When ZrW2 (space group Fd-3m) (+2.25% biaxial strain in the (001) plane) is calculated with PBE, the cell volume per atom is 19.0 Å3/atom. In the lab, unstrained ZrW2 (Fd-3m) shows a volume of 18.51 Å³/atom (diffraction).
We ran PBE+D3(BJ) on rock-salt rubidium bromide (space group Fm-3m) and found that its cell volume per atom is 41.3 Å3/atom. Measurements on RbBr (Fm-3m) find a volume of 40.65 Å³/atom (diffraction).
We ran PET-MAD-S 1.6 (machine-learned potential) on Zn2CdO3 (space group Imm2) ((001) biaxial strain, ε = -0.75%) and found that its cell volume per atom is 13.0 Å3/atom.
When ordered Ge0.75Si0.25 (space group R3m) ((10-10) biaxial strain, ε = -3%) is calculated with GFN1-xTB (tight binding), the cell volume per atom is 22.9 Å3/atom.
When ordered Si0.5Ge0.5 (space group P3m1) (at a pressure of 4 GPa) is calculated with Tersoff (force field), the cell volume per atom is 20.4 Å3/atom.
We ran PET-OMat-S+D3(BJ) (machine-learned potential) on HfSn3S8 (space group R-3m) (-1.5% uniaxial strain along [1-100]) and found that its cell volume per atom is 22.7 Å3/atom.
When Mo3Nb2Hf3N8 (space group Pm) (under uniaxial strain of -1.5% in the [100] direction) is calculated with PBEsol, the cell volume per atom is 10.6 Å3/atom.
When AlGa5P5Sb (space group P3m1) is calculated with GFN1-xTB (tight binding), the cell volume per atom is 23.3 Å3/atom.